DFT results

Task: estimate the LDA result for barium carbonate (11-20) [#160] (8.1 Å slab).
Answer: conduction band minimum below the vacuum level 1.5 eV

Q: What does LDA give for the (10-10) surface of wurtzite CdTe [P63mc] (12.1 Å film)?
A: The conduction band minimum below the vacuum level is 4.4 eV.
In experiments on CdTe (F-43m), the electron affinity is 4.28 eV.

Task: estimate the MS2 result for a sheet of 1T-HfSe2 [P-3m1] (1 layer).
Answer: conduction band minimum below the vacuum level 5.0 eV

Q: What does PBEsol give for a (110) film of SrTe (about 9 Å thick, with Ba for the outermost Sr)?
A: The conduction band minimum below the vacuum level is 2.5 eV.

Q: What does r2SCAN give for silver metagermanate (100) [#59] (9.1 Å slab)?
A: The conduction band minimum below the vacuum level is 5.3 eV.

Q: What does LDA give for a sheet of SnSb2Se2Te2 [#160] (2 ML) (remark: doubtful)?
A: The conduction band minimum below the vacuum level is 5.2 eV.

Task: estimate the PBE+D3(BJ) result for a sheet of Sc2Sb2S3Te3 [#8] (2 ML) (remark: doubtful).
Answer: conduction band minimum below the vacuum level 4.2 eV

Q: What does PBE give for monoclinic gallium oxide (100) (5.9 Å slab)?
A: The conduction band minimum below the vacuum level is 4.5 eV.
In the lab, it shows an electron affinity of 4 eV (single crystal, (100) face, photoemission spectroscopy).